First-principles data

[r2SCAN] ThFe₂SiC (space group Cmcm): shear modulus = 90 GPa, Young's modulus = 224 GPa
[r2SCAN+U] AgNi₃Fe₂O₄(BO₃)₂ (space group P2₁/c): shear modulus = 71 GPa, Young's modulus = 188 GPa
[r2SCAN] SrLaFeTiSiN₃ (space group P4/nmm): shear modulus = 61 GPa, Young's modulus = 158 GPa
[r2SCAN] RaSiF₆ (space group F4̄3m): shear modulus = 7 GPa, Young's modulus = 21 GPa
[r2SCAN+rVV10] NbP2Se6 (space group P1): shear modulus = 14 GPa, Young's modulus = 35 GPa
[r2SCAN+rVV10] La₂O₂Se (space group I4/mmm): shear modulus = 32 GPa, Young's modulus = 84 GPa
[r2SCAN+rVV10] needle-like SrHfSe₃: shear modulus = 31 GPa, Young's modulus = 79 GPa
[r2SCAN+U] Fe₃Rh₇O₁₅ (space group P6₃/mcm): shear modulus = 76 GPa, Young's modulus = 199 GPa
[r2SCAN] ordered Cd₀.₅Zn₀.₅Te (space group P4̄m2): shear modulus = 18 GPa, Young's modulus = 49 GPa
[r2SCAN+rVV10] ordered Hg₀.₅Zn₀.₅As₂ (space group Pc): shear modulus = 28 GPa, Young's modulus = 73 GPa
[PBEsol] LaFeGa₂Al₄ (space group P4/mmm): shear modulus = 59 GPa, Young's modulus = 146 GPa
[r2SCAN+rVV10] LiMnAs (space group P4/nmm): shear modulus = 37 GPa, Young's modulus = 88 GPa
[r2SCAN] Bi4Co2O9 (space group P1): shear modulus = 27 GPa, Young's modulus = 72 GPa
[r2SCAN+rVV10] Bi₂MgHfO₈ (space group Imm2): shear modulus = 74 GPa, Young's modulus = 193 GPa
[r2SCAN] LiAlTiO₄ (space group Imma): shear modulus = 93 GPa, Young's modulus = 231 GPa
[r2SCAN] Li₂Mn₂GeO₅ (space group Pnma): shear modulus = 33 GPa, Young's modulus = 87 GPa
[r2SCAN] Mn₂IrPd₂ (space group Cmmm): shear modulus = 78 GPa, Young's modulus = 203 GPa
[r2SCAN] Ca₃N₂ (space group I4/m): shear modulus = 14 GPa, Young's modulus = 35 GPa
[r2SCAN+U] MgTiTeO₆ (space group P312): shear modulus = 68 GPa, Young's modulus = 173 GPa
[r2SCAN] Sr₂FeTi₂N₅ (space group Immm): shear modulus = 84 GPa, Young's modulus = 215 GPa
[r2SCAN] CoBe₃ (space group Fm3̄m): shear modulus = 93 GPa, Young's modulus = 233 GPa
[r2SCAN+U] Mn₂VWO₆ (space group P1): shear modulus = 76 GPa, Young's modulus = 200 GPa
[r2SCAN] Mn₂₃Be₆ (space group R3m): shear modulus = 69 GPa, Young's modulus = 162 GPa
[r2SCAN] MnAlB4 (space group I-4m2): shear modulus = 121 GPa, Young's modulus = 295 GPa
[r2SCAN] Ta3BC2 (space group Pmmn): shear modulus = 213.2 GPa, Young's modulus = 523 GPa
[r2SCAN] YFeAl₂ (space group Cmcm): shear modulus = 51 GPa, Young's modulus = 129 GPa
[r2SCAN] BaZrN₂ (space group P4/nmm): shear modulus = 42 GPa, Young's modulus = 113 GPa
[PBEsol] TiV (space group Pm3̄m): shear modulus = 35 GPa, Young's modulus = 95 GPa
[r2SCAN+rVV10] TlGaSe2 (space group Cc): shear modulus = 9 GPa, Young's modulus = 26 GPa
[r2SCAN] LaF₃ (space group Pnma): shear modulus = 43 GPa, Young's modulus = 112 GPa; vs lab value: LaF3 (P-3c1): shear modulus 46 GPa, Young's modulus 120 GPa
[r2SCAN+rVV10] Sb₂Te₃ (space group Pnma): shear modulus = 9 GPa, Young's modulus = 23 GPa; vs lab value: Sb2Te3 (R-3m): shear modulus 18 GPa (polycrystal, 300 K, resonant ultrasound), Young's modulus 45 GPa (polycrystal, 300 K, resonant ultrasound)
[r2SCAN] CoRhGe (space group Pnma): shear modulus = 58 GPa, Young's modulus = 157 GPa